Calculated properties

| Crystal | Space group | Method | Result | experiment |
|---|---|---|---|---|
| B4 La1 | P4/mbm | r2SCAN meta-GGA | bulk modulus 173 GPa | - |
| Fe3 Ir1 | Fm-3m | r2SCAN meta-GGA | Fe 3d partial density of states at the Fermi level per eV per Fe atom 0.24; Ir 5d partial density of states at the Fermi level per eV per Ir atom 0.20 | - |
| N1 Pd1 Zr6 | P-1 | r2SCAN meta-GGA | average interband dielectric loss factor ε″ over the 800–2500 nm band 41 | - |
| SrCa3Ag | Cm | r2SCAN meta-GGA | electron count per formula unit in the interstitial region 0.03 | - |
| C10H16Br2N2O2S | P-1 | r2SCAN+rVV10 | EFG V_zz (S) -17.9 ×10²¹ V/m²; η_Q(S) 0.06; magnitude of C_Q(S) 30.1 MHz; highest nuclear quadrupole resonance frequency of sulfur 15.0 MHz | - |
| Ge4 Rh6 Sc1 | P-6m2 | r2SCAN meta-GGA | reflectance at 450 nm 48 %; reflectance at 550 nm 52 %; reflectance at 633 nm 54 %; reflectance at 650 nm 55 % | - |
| Ni6 P1 Si2 | P-62m | r2SCAN meta-GGA | Ni 3d partial density of states at the Fermi level per eV per Ni atom 0.20; Si 3p partial density of states at the Fermi level per eV per Si atom 0.18; P 3p partial density of states at the Fermi level per eV per P atom 0.14 | - |
| Y2Fe14Ga3C2 | C2/m | r2SCAN meta-GGA | E_f -0.11 eV per atom | - |
| Ag2 Ba2 La1 O8 Ta1 | P4/mmm | r2SCAN meta-GGA | 4d orbital population per Ag atom (occupied states) 9.3; mean energy of the filled silver 4d states measured from the Fermi level -4.31 eV; 5p orbital population per Ba atom (occupied states) 5.9; mean energy of the filled barium 5p states measured from the Fermi level -12.56 eV; 5d orbital population per La atom (occupied states) 1.2; mean energy of the filled lanthanum 5d states measured from the Fermi level -3.94 eV | - |
| ZrP2S6 | R3 | r2SCAN+rVV10 | average QTAIM atomic volume of Zr 13.0 Å³; average QTAIM atomic volume of P 10.9 Å³; average QTAIM atomic volume of S 29.6 Å³ | - |
| K2Fe2O(C2O4)2Cl2·4H2O | Fdd2 | r2SCAN+U+rVV10 | V/N 12.2 Å3/atom | volume 12.59 Å³/atom (100 K, diffraction) |
| Ni1 O8 Tc2 | C2/m | HSE06 hybrid DFT | calculated E_g (direct) 4.00 eV | - |